Calculated properties

formula  symmetry  case  functional  remark  result  measured
hexagonal titanium selenide TiSe  P6₃/mmc, hexagonal  uniaxial ε_[0001] = +1%, ε_⊥ = 0  HSE06  -  lowest optical phonon at the zone centre (negative if imaginary) 174.1 cm⁻¹  -
tetragonal cesium zinc bismuth arsenide CsZn₄BiAs₂  P4/mmm, tetragonal  uniaxially strained by -2% along [001]  HISS  doubtful  calculated smallest direct gap 0.284 eV  -
tetragonal Sr₃AsFBr₂  P4/mmm, tetragonal  -  r2SCAN  -  mean electron effective mass 0.41 electron masses  -
cubic ZrNbAl₄ intermetallic  F4̄3m, cubic  -  r2SCAN  -  electron-phonon coupling constant λ 0.284; electrons' mean free path at 300 K 9.184 nm  -
trigonal Ge₅SnS₄Se₂  P3̄m1, trigonal  -  HISS  doubtful: the gap is so narrow that the bands may be inverted  hole mass (harmonic mean over directions) 0.054 m_e  -
VN2F4  P-1  -  r2SCAN+D3(BJ)  -  calculated band gap 1.63 eV  -
monoclinic K₂GeBr₄  C2/m, monoclinic  -  PBEsol  doubtful  mean electron effective mass 0.54 electron masses  -
tetragonal BaCdPt₂Al intermetallic  I4̄m2, tetragonal  -  HSE06  -  bulk modulus 82 GPa  -
cubic PtPb₂ intermetallic  Fm3̄m, cubic  -  PBEsol  without LO-TO splitting  highest zone-center phonon frequency 104 cm⁻¹  -
monoclinic In₆AsP₂Sb₃  C2/m, monoclinic  -  r2SCAN  -  lowest optical phonon at the zone centre (negative if imaginary) 50.45 cm⁻¹  -
Sn5SSe3Te  R3m  +1.5% uniaxial strain along [0001], other dimensions held  HISS  doubtful: a control may not isolate what it is meant to, or may not be quite as described  calculated band gap 0.36 eV  -
hexagonal GaSc₄C₂Sb  P6̄m2, hexagonal  lattice parameters set to Sc₄SnC₂Sb values  r2SCAN  -  mean distance to the nearest neighbour 2.500 Å; mean distance from the Ga site to its 12 nearest neighbours 3.225 Å  -
hexagonal Sc₂SbS  P6̄m2, hexagonal  -  LDA  without LO-TO splitting  highest zone-center phonon frequency 289 cm⁻¹  -
wurtzite InP  -  (101̄0) plane strained biaxially by -4.5%  r2SCAN  -  energy relative to the unstrained cell 44.73 meV/atom; mean in-plane stress, positive in tension -6.340 GPa  -
monoclinic GaLiSTe  Cc, monoclinic  -  TASK  doubtful  mean electron effective mass 0.72 electron masses  -
orthorhombic B₂PAs  Pmc2₁, orthorhombic  (001) plane strained biaxially by -1.2%  GFN1-xTB (tight binding)  -  lowest optical phonon at the zone centre (negative if imaginary) 128.2 cm⁻¹  -
orthorhombic rubidium silver iodide Rb₃AgI₂  Immm, orthorhombic  -  HSE06  without LO-TO splitting  highest zone-center phonon frequency 70 cm⁻¹  -
monoclinic AgSbTe  C2/c, monoclinic  -  PBEsol  doubtful: two programs disagree under PBEsol  volume 26.7 Å³ per atom  -
trigonal ordered AlP₀.₅As₀.₅  P3m1, trigonal  uniaxially strained by +3% along [0001]  HSE06  -  calculated smallest direct gap 2.870 eV  -
trigonal zirconium tin platinum sulfide Zr₂SnPtS₈  P3m1, trigonal  -  r2SCAN+rVV10  -  formation energy -1.21 eV per atom  -
rhombohedral Pb₂TeI₂  R3̄m, rhombohedral  -  HSE06  -  calculated band gap 2.01 eV  -
orthorhombic palladium magnesium oxide Pd₃MgO₆  Cmmm, orthorhombic  -  r2SCAN+rVV10  -  volume 10.9 Å³ per atom  -
orthorhombic TaCo₃ intermetallic  Fmmm, orthorhombic  -  LDA (VWN)  -  calculated band gap 0.00 eV  -
tetragonal lithium strontium tin telluride Li₂SrSnTe₄  I4̄2m, tetragonal  -  r2SCAN+D3(BJ)-ATM  -  mean electron effective mass 0.32 electron masses  -
tetragonal LuRhAu₂ intermetallic  P4/mmm, tetragonal  lattice parameters set to ScRhAu₂ values  BEEF-vdW  without LO-TO splitting  highest zone-center phonon frequency 174 cm⁻¹  -
tetragonal AgPt intermetallic  P4/mmm, tetragonal  (3,3) superlattice  MS-B86bl  -  density of states within about 0.4 eV of the Fermi level 0.795 states/eV per atom  -
wurtzite MgTe  -  (0001) plane strained biaxially by +1.5%, remaining dimensions unchanged  HSE12s  -  lowest optical phonon at the zone centre (negative if imaginary) 44.22 cm⁻¹  -
hexagonal YHfPt₄Ga₂ intermetallic  P6̄m2, hexagonal  -  HSE06  -  density of states within about 0.2 eV of the Fermi level 0.402 states/eV per atom  -
LaGa2Cu3O6  C2/m  -  HSE06  doubtful: the cell and its end members may not have kept one structure  energy of mixing from LaCuO2 and GaCuO2 in the R-3m structure 98.82 meV/atom  -
Ga3AlAs2Sb2  Pmm2  -0.8% biaxial strain in the (100) plane  MACE-MPA-0+D3(BJ) (machine-learned potential)  without LO-TO splitting  highest zone-center phonon frequency 331 cm⁻¹  -
rhombohedral ordered CdSe₀.₂Te₀.₈  R3m, rhombohedral  lattice parameters set to Hg₅SeTe₄ values  HSE06  -  calculated band gap 1.22 eV  unstrained CdSe0.2Te0.8 (alloy, F-43m): band gap = 1.43 eV (photoluminescence)
monoclinic Ag₂AlYSr₂Se₆  Cm, monoclinic  -  PBEsol  doubtful  mean electronic relative permittivity 9.073; long-wavelength refractive index (mean over directions) 3.012  -